Within DFT-PBE, Mg4CdS4Te [R3m] (+2% biaxial strain in the (0001) plane, other dimensions held) is found to have a mean NN distance of 2.538 Å, a min. Te–1NN distance of 2.780 Å and a longest Te bond length in the first coordination shell of 2.851 Å.
ZnHgSSe [R3m] (+1% biaxial strain in the (0001) plane) was studied in Stillinger-Weber (force field), where its strain energy per atom equals 1.678 meV per atom and its average in-plane stress (tensile positive) equals 1.153 GPa.
T-phase FeBiO3 (-1.5% biaxial strain in the (001) plane) was studied in rev-vdW-DF2, where its max. atomic spin moment ms equals 3.639 μ_B, its strain energy per atom equals 4.185 meV per atom and its average in-plane stress (tensile positive) equals -3.311 GPa. Measurements on unstrained FeBiO3 (rhombohedrally distorted perovskite, R3c) find an ordered moment of 4.11 μB (single crystal, for Fe).
Zr3N4 [I-43d] was studied in HSE06@PBE, where its calculated band-gap energy equals 2.73 eV. Measurements on Zr3N4 (cubic Th3P4 type, I-43d) find a band gap of 1.6 eV (direct; spectroscopy combined with theory, soft X-ray spectroscopy).
PbTlI3 [Pm-3m] was studied in DFT-PBEsol, where its ρ equals 5.618 g/cm^3, its mean NN distance equals 3.337 Å, its cell parameter a equals 6.164 Å and its mean bond length between the Tl site and its 12 nearest neighbours equals 4.358 Å. Experiment gives PbTlI3 (Cmcm) a density of 6.6 g/cm³ (measured density).
Within DFT-PBE, Mn3NiLi2O8 [R-3m] (-0.5% biaxial strain in the (0001) plane) (remark: not the ground state) is found to have a cell parameter a of 5.742 Å, a c-axis lattice parameter of 14.55 Å, a ρ of 4.380 g/cm^3, a mean NN distance of 1.926 Å, a min. Mn–1NN distance of 1.907 Å and a longest Mn bond length in the first coordination shell of 1.947 Å.
Within DFT-PBEsol, ZrHfSe4 [P-4m2] is found to have an enthalpy of formation of -1.07 eV per atom.
Within DFT-PBEsol, Cu2GeTe3 [Imm2] (+2% biaxial strain in the (100) plane, other dimensions held) is found to have a mean NN distance of 2.579 Å, a min. Ge–1NN distance of 2.655 Å and a longest Ge bond length in the first coordination shell of 2.733 Å.